HSEsol run on HfPt3S8 [P-3m1] finished: calculated Eg = 0.90 eV
HISS run on GaBiO4 [#65] finished: calculated Eg = 2.25 eV
evGW@r2SCAN run on LiHgBiF6 [#143] finished: calculated Eg = 6.41 eV
HSE06 run on TiMo2V [#216] finished: calculated Eg = 0.00 eV
PBEsol run on Ti2CoP [#38] finished: calculated Eg = 0.00 eV
HSE06 run on Ba2Zr2AsP [#74] finished: calculated Eg = 0.00 eV
HSE06 run on 3R-copper gallium oxide finished: calculated Eg = 2.44 eV; vs experiment: band gap = 2.55 eV (powder, optical absorption)
DD-r2SCANH run on BaScGeF [P4/nmm], +1% biaxial strain in the (110) plane finished: calculated Eg = 1.57 eV
LDA run on cesium hexafluoroiodate(V) [#148], +1% biaxial strain in the (10-10) plane finished: calculated Eg = 3.77 eV
DD-RSH-CAM run on Li7O2Cl3 [#139], at 3 GPa finished: calculated Eg = 8.98 eV
r2SCAN+SOC run on TaHfInC [#187] finished: calculated Eg = 0.00 eV
HSE06 run on Mg3GeTe4 [#121] finished: calculated Eg = 1.59 eV
PBEsol run on Mo2PtCu [#25] finished: calculated Eg = 0.00 eV
PBEsol run on Zr5AlC2 [#187] finished: calculated Eg = 0.00 eV
HSE06 run on Rh2SbAsSe2 [#4] finished: calculated Eg = 1.14 eV
r²SCAN run on HfTi3CN2 [#44] finished: calculated Eg = 0.00 eV
HSE06 run on hexagonal boron nitride, +1.5% shear strain between [11-20] and [1-100] finished: calculated Eg = 5.45 eV; vs experiment: unstrained BN (h-BN, P63/mmc): band gap = 5.97 eV (approximate)
MS1 run on beta-Fe2Ge finished: calculated Eg = 0.00 eV
PBEsol+DMFT run on Y4Co4InGa [#12] finished: calculated Eg = 0.00 eV
LDA run on ScSbSe [#139], on the lattice of ScAsSe finished: calculated Eg = 0.00 eV
MS0 run on VMoTaO6 [#102] (remark: not the ground state; doubtful: the run may have ended in a false, metastable or unconverged electronic or spin state) finished: calculated Eg = 0.00 eV
PBEsol run on MgZr2C [P63/mmc] finished: calculated Eg = 0.00 eV
r2SCAN+rVV10 run on silicon carbide [#187], -3% uniaxial strain along [0001], other dimensions held finished: calculated Eg = 1.93 eV; vs experiment: unstrained SiC (phase not stated): band gap = 3.26 eV
mBEEF run on AuPd2Sn [I-4m2] finished: calculated Eg = 0.00 eV
optB88-vdW run on CuBi2VO6 [#12] finished: calculated Eg = 0.00 eV
HSE06 run on LiGaCl4 [I-4] finished: calculated Eg = 6.42 eV
r²SCAN run on CaGeTe2 [#6] finished: calculated Eg = 1.12 eV
r²SCAN run on AuAs [#164], on the lattice of PtAs finished: calculated Eg = 0.00 eV
HSE06 run on MnNiAl [#129] finished: calculated Eg = 0.00 eV
DD-r2SCANH run on K2BeGeTe4 [#82], +1% biaxial strain in the (001) plane finished: calculated Eg = 1.82 eV
M06 run on B2ClBr5 [#6], at 8 GPa finished: calculated Eg = 4.93 eV
HSE06 run on Ba2AuN [R-3m] finished: calculated Eg = 1.10 eV